Calculated properties

PBEsol predicts that Ba4SeS3I4 (C2) (remark: doubtful) has a hole eff. mass (directional harmonic avg.) of 1.387 m₀.

WC gives TlRbO2 (R-3m) a volume of 16.9 Å3/atom.

rVV10 gives PtZrSe2Te2 (Pm) a DOS near EF (about ±0.4 eV) of 0.240 states/eV per atom.

PET-MAD-S 1.6 (machine-learned potential) gives WYN3 (Pm) a volume of 15.3 Å3/atom.

HSE06 gives PdBaSb2 (Cmcm) a computed energy gap of 0.00 eV.

PET-OMat-S (machine-learned potential) gives YAlO3 (yttrium monoaluminate) (Pmc21) a bulk modulus of 147 GPa. Measurements on YAlO3 (Pnma) find a bulk modulus of 200.4 GPa.

PBEsol+DMFT gives AuMoZrHf (F-43m) a maximum dynamically screened moment of a d shell in the paramagnetic state of 0.000 Bohr magnetons, a largest instantaneous d-shell magnetic moment of 1.672 Bohr magnetons and a mass enhancement factor of 1.028.

WC gives ScAuS2 (R-3m) an E_f of -1.22 eV per atom.

PBEsol predicts that CdZn2CoMg2 (C2/m) has a DOS near EF (about ±0.2 eV) of 0.506 states/eV per atom, a spin polarization ratio near the Fermi energy of 0.05 %, a G_Hill of 47.15 GPa, an isotropic Young's modulus in the Voigt–Reuss–Hill (VRH) scheme of 119.4 GPa, a maximum atom-resolved spin moment of 0.401 Bohr magnetons and a νH of 0.266.

HSE06 predicts that C3Si (Pmma) has a volume of 7.9 Å3/atom.

EAM (force field) predicts that alpha-PtTi (+2% biaxial strain in the (001) plane, other dimensions held) has a strain energy of 13.26 meV atom⁻¹ and an avg. in-plane stress (+ = tension) of 6.188 GPa.

PBEsol gives Zn3MgTe3Se (Amm2) a bulk modulus of 48 GPa.

LDA gives VAu (P4/nmm) (remark: doubtful) an elastic stiffness constant C44 of 46.98 GPa and a νH of 0.418.

rMS-RPBEl predicts that PdCoSc2 (P4/mmm) has an E_f of -0.67 eV per atom.

OFR2 predicts that ordered CaS0.5Se0.5 (R-3m) has a volume of 23.8 Å3/atom.

HSE06 gives CaAg2In (Fm-3m) (at 4.5 GPa) (remark: without LO-TO splitting) a top zone-centre optical mode of 217 cm^-1.

MACE-MPA-0+D3(BJ) (machine-learned potential) predicts that CuAgN2C2O2 (C2/m) (remark: doubtful: it relaxed to a cell whose proportions differ from the given one's by over 8%) has an E_f of 0.27 eV per atom.

r2SCAN predicts that CuO (copper monoxide) (I41/a) has a volume of 10.0 Å3/atom. In experiments on CuO (C2/c), the volume is 10.13 Å³/atom (diffraction).

r2SCAN gives Ni2PtMo (I-4m2) an E_f of -0.17 eV per atom.

HSE06 gives K2CaH3F (Immm) (+1% biaxial strain in the (001) plane) a longest center-to-vertex distance in the H coordination polyhedron of 2.285 Å and an out-of-plane strain normal to (001) of -0.542 %.

vdW-DF2 gives NbTa3Na4O12 (Im-3m) an E_f of -2.97 eV per atom.

LDA gives A15 V3Au (Pm-3n) (+2.4% biaxial strain in the (001) plane) a computed energy gap of 0.00 eV. Measurements on unstrained V3Au (A15, Pm-3n) find a band gap of 0 eV (a metal, no gap).

PBEsol gives Au3BaSi (I4mm) an E_f of -0.55 eV per atom.

HSE06 gives TiAl3-type Pd3In (I4/mmm) (-1% biaxial strain in the (110) plane) a lowest ω_opt(Γ) (< 0 if imaginary) of 135.9 cm^-1.

AM05 predicts that InRuBa2O6 (Fm-3m) (+0.5% biaxial strain in the (111) plane) (remark: not the ground state) has a computed energy gap of 0.19 eV.

optB88-vdW gives WMo5N3 (P3m1) (remark: doubtful: it includes the strain energy of another functional's geometry) an E_f of -0.35 eV per atom.

PBEsol gives HgCuAgGeS4 (I-4) (remark: doubtful) an orientation-averaged phonon thermal conductivity at 300 K of 1.185 W/m-K, a c-axis phonon thermal conductivity κph at T = 300 K of 0.926 W/m-K and an orientation-averaged phonon thermal conductivity at 300 K for isotopically pure material of 1.190 W/m-K.

r2SCAN gives ordered In0.8Al0.2Sb (R3m) an elastic stiffness constant C13 of 24.78 GPa, an elastic stiffness constant C33 of 88.52 GPa, an elastic stiffness constant C44 of 21.32 GPa, a νH of 0.275, a Vickers hardness (empirical model) of 3.654 GPa and a longitudinal wave velocity of the polycrystalline aggregate of 3.818 km/s.

LDA gives Zn2Co2Ge (P-3m1) a DOS near EF (about ±0.2 eV) of 0.604 states/eV per atom.

HSE06 predicts that Al2AgLiSe4 (I-42m) (+1.8% shear strain between [110] and [001]) has a computed minimum vertical band gap of 2.599 eV.

r²SCAN+D3(BJ) predicts that P2Se (P21/m) (-1.5% biaxial strain in the (001) plane) has a longest center-to-vertex distance in the Se coordination polyhedron of 2.303 Å and an out-of-plane strain normal to (001) of 0.723 %.

PET-OMAD-S (machine-learned potential) gives CrB-type niobium monoboride (Cmcm) (+3% shear strain between [001] and [010]) a lowest ω_opt(Γ) (< 0 if imaginary) of 200.6 cm^-1.